Crystal & Space group & System & measured & Functional & Calculated E_g^dir [eV] \\
\hline
SnZnSSe & R3m & - & - & rev-vdW-DF2 & 0.898 \\
B2NP & P3m1 & - & - & HSE & 1.835 \\
GaTe & R3m & - & GaTe (P63/mmc): smallest direct gap = 1.45 eV (film, optical transmission) & HSE06@PBE & 1.264 \\
orthorhombic GeMgN2 & - & (010) surface plane, 16.6 Å film & GeMgN2 (Pna21): band gap = 4.28 eV (film, optical transmittance) & PBE0@PBE & 4.268 \\
Bi2Te3 & R-3m & - & smallest direct gap = 0.18 eV & rev-vdW-DF2 & 0.258 \\
Ta2O5 & Pmmn & (010) surface, 6.6 Å film & bulk Ta2O5 (Amm2): band gap = 4.0 eV (powder, diffuse reflectance) & PW91 & 2.821 \\
zinc-blende TeZn & - & (110) surface plane, 8.6 Å film & bulk TeZn (cubic, F-43m): band gap = 2.28 eV (300 K, direct) & HSE & 2.727 \\
NaBiCl4 & C2/m & sheet, 1 layer & - & PBE+D3(BJ) & 3.059 \\
ordered Mg0.2Cd0.2Zn0.6Se & Imm2 & - & - & HSEsol & 2.167 \\
Sb2SSeTe & P21/m & sheet, 1 layer & - & PBE+D3 & 0.936 \\
Cd2Pb2S5Sn & R3m & (11-20) surface plane, 8.0 Å film & - & HSE03 & 1.844 \\
Si-III & - & (110) surface plane, 9.3 Å film, hydrogen-capped & bulk Si (Ia-3): band gap = 0.03 eV (far-infrared transmission) & HSE & 1.180 \\
ordered Hf0.5Ti0.5O2 & P21/m & (010) surface plane, 3.8 Å film & - & HSE & 5.830 \\
Mo3S5Se & Cm & freestanding sheet, 2 layers & - & HSE06@PBE & 2.083 \\
ordered Ge0.25Si0.75 & P3m1 & - & - & r²SCAN & 1.007 \\
C4KY & C2/m & - & - & HSEsol & 3.810 \\